DFT results

## LaRhSi2 [Cmcm]
MACE-MPA-0 (machine-learned potential) results
formation energy: -1.0 eV per atom

## Fe2C [I4/mcm], at a pressure of 8 GPa
PBEsol results
electronic DOS in a window of about ±0.2 eV centered on the Fermi energy: 0.948 states/eV per atom
spin polarization P close to the Fermi level: -23.62 %
largest local magnetic moment (spin contribution): 1.534 μB
MAE (positive for easy axis): -0.005 meV atom⁻¹
E_MCA/V (easy axis positive): -0.099 MJ/m³
orbital contribution to the magnetic moment of the most magnetic element: 0.023 μB

## B2 TiAu, at a pressure of 2.5 GPa
HSEsol results
remark: doubtful
magnetization M: 0.7 μB per atom

## Mn7Ni [Pmmm]
PBEsol results
remark: doubtful
a: 2.472 angstrom
cell length b: 4.940 angstrom
c-axis lattice parameter: 6.906 angstrom
crystal density: 8.729 g/cc
average nearest-neighbor distance: 2.449 angstrom
shortest bond length from Ni to its first coordination sphere: 2.468 angstrom

## In4Ga2Sb3As3 [P-4m2]
PET-MAD-S 1.6 (machine-learned potential) results
volume: 30 Å³/atom

## Sr2GaSiN [P21/m]
SOGGA11 results
calculated min. direct gap: 0.829 eV

## AuCu [Pm-3m]
r2SCAN results
volume: 15 Å³/atom
observed: AuCu (P4/mmm): volume 14.39 Å³/atom (diffraction)

## CsGdTe2 [P63/mmc]
r2SCAN results
largest local magnetic moment (spin contribution): 6.784 μB

## MnFe3Ni12 [P4/mmm]
PET-OMat-S (machine-learned potential) results
lowest zone-center optical phonon frequency (negative if imaginary): 87.74 cm^-1

## InRu2P [Cmcm], in the MgRu2P lattice
PBEsol results
electronic DOS in a window of about ±0.2 eV centered on the Fermi energy: 0.673 states/eV per atom

## Ir6NiRu [Cmmm]
MACE-MPA-0 (machine-learned potential) results
remark: without LO-TO splitting
maximum zone-center phonon frequency (no LO-TO splitting): 196 cm^-1

## InGa6P7 [I-4m2], +2% biaxial strain in the (110) plane, other dimensions held
HSE06 results
calculated E_gap: 2.1 eV